At the r2SCAN meta-GGA level, YNbO₄ (yttrium niobate) (P2₁, monoclinic) ((001) in-plane biaxial strain of -1%) shows a longest center-to-vertex distance in the O coordination polyhedron of 2.410 Å and a (001) out-of-plane strain of 0.817 %. According to RPBE, Fe₃RhN (Pm3̄m, cubic) has an elastic constant C44 of 32.77 GPa, a highest spin magnetic moment among all atomic sites of 2.771 μB, a ν_H of 0.374, a longitudinal sound speed in the polycrystalline material of 5.311 km/s, an isotropic aggregate V_S of 2.379 km/s and a Debye temperature Θ_D from the average sound velocity of 351.3 K. At the optB88-vdW level, Co3O4 (Fd-3m) (at 3 GPa) shows a highest spin magnetic moment among all atomic sites of 2.221 μB. Measurements on Co3O4 (spinel, Fd-3m) at ambient pressure find an ordered moment of 3.4 μB (for Co, neutron diffraction). At the PET-OMat-S (machine-learned potential) level, Hg₅ZnSSe₅ (Pm, monoclinic) shows an E_f of -0.3 eV atom⁻¹. According to GGA-PBEsol, ordered Sn₀.₂₅Si₁.₂₅Ge₀.₅C (P3m1, trigonal) has a volume of 14 Å³/atom. According to MACE-MPA-0 (machine-learned potential), Fe₂Co₃Pt (Cmmm, orthorhombic) (-2% axial strain in the [001] direction) has an E_strained − E_unstrained of 1.449 meV atom⁻¹ and a σ (uniaxial, tension positive) of -1.953 GPa. At the GGA-PBE level, rutile tin dioxide ((001) in-plane biaxial strain of +3%) (remark: without LO-TO splitting) shows a highest optical phonon frequency at Γ of 656 cm^-1. Measurements on unstrained SnO2 (rutile, P42/mnm) find a highest zone-centre phonon of 782 cm⁻¹ (single crystal, B2g, Raman active). According to PET-OMat-S (machine-learned potential), Ag2InSb (P4/mmm) (remark: without LO-TO splitting) has a highest optical phonon frequency at Γ of 113 cm^-1. According to PET-OMAD-S (machine-learned potential), ZrSi₄C₃Ge₂ (P3m1, trigonal) (remark: doubtful: it includes the strain energy of another functional's geometry) has an E_f of 0.0 eV atom⁻¹. According to GGA-PBEsol, Ba₂ZrSnO₆ (P4/mmm, tetragonal) has a calculated energy gap of 2.7 eV. In experiments on BaZr0.5Sn0.5O3 (alloy, Pm-3m), the band gap is 4.2 eV (UV-vis diffuse reflectance at room temperature). According to r2SCAN meta-GGA, PdAu (R-3m) has an electronic DOS in a window of about ±0.2 eV centered on the Fermi energy of 0.570 states/eV per atom and a mean Fermi speed of 5.582 10⁵ m/s. According to PET-OMat-S (machine-learned potential), Ag₂CuSn (P3m1, trigonal) (at 5 gigapascals) has a volume of 18 Å³/atom.